PET-MAD-S 1.6 (machine-learned potential) gives tetragonal SnAl<sub>2</sub>S in I-42d (remark: without LO-TO splitting) a highest zone-center phonon frequency of 368 cm⁻¹.

GGA-PBEsol gives tetragonal B<sub>7</sub>NP<sub>6</sub> in I-4m2 (remark: without LO-TO splitting) a highest zone-center phonon frequency of 860 cm⁻¹.

r²SCAN predicts that ferroselite (iron diselenide) (4 GPa) (remark: without LO-TO splitting) has a highest zone-center phonon frequency of 333 cm⁻¹.

In the lab, In3P2Sb (alloy, F-43m) shows a highest zone-centre phonon of 295 cm⁻¹ (film, room-temperature Raman scattering). GGA-PBEsol predicts that orthorhombic In<sub>3</sub>P<sub>2</sub>Sb in Imm2 (remark: without LO-TO splitting) has a highest zone-center phonon frequency of 316 cm⁻¹.

r²SCAN gives monoclinic Zn<sub>2</sub>Be<sub>2</sub>S<sub>3</sub>Se in Pm (remark: without LO-TO splitting) a highest zone-center phonon frequency of 538 cm⁻¹.

GGA-PBEsol predicts that Co4Ti3Ni in Im-3m (remark: without LO-TO splitting) has a highest zone-center phonon frequency of 320 cm⁻¹.

GFN1-xTB (tight binding) predicts that rhombohedral SnSi<sub>3</sub> in R-3m (+3% biaxial strain parallel to (0001)) (remark: without LO-TO splitting) has a highest zone-center phonon frequency of 457 cm⁻¹.

PET-OMat-S (machine-learned potential) gives cubic AuLaNaP in F-43m (remark: without LO-TO splitting) a highest zone-center phonon frequency of 170 cm⁻¹.

r²SCAN gives trigonal Zn<sub>2</sub>CaBaSi<sub>2</sub> in P-3m1 (remark: without LO-TO splitting) a highest zone-center phonon frequency of 293 cm⁻¹.

GGA-PBEsol predicts that monoclinic WMoSc<sub>2</sub>Mg<sub>2</sub>O<sub>8</sub> in C2/m (5 GPa) (remark: not the ground state; without LO-TO splitting) has a highest zone-center phonon frequency of 689 cm⁻¹.

r2SCAN+D3(BJ) predicts that In3AlS6 in Cm (remark: without LO-TO splitting) has a highest zone-center phonon frequency of 545 cm⁻¹.

Experimentally, unstrained Ga4Se3S (alloy, P-6m2) has a highest zone-centre phonon of 324.9 cm⁻¹ (300 K, Raman scattering). SevenNet-0+D3(BJ) (machine-learned potential) predicts that hexagonal Ga<sub>4</sub>Se<sub>3</sub>S in P6<sub>3</sub>mc (+2.4% biaxial strain parallel to (0001)) (remark: without LO-TO splitting) has a highest zone-center phonon frequency of 281 cm⁻¹.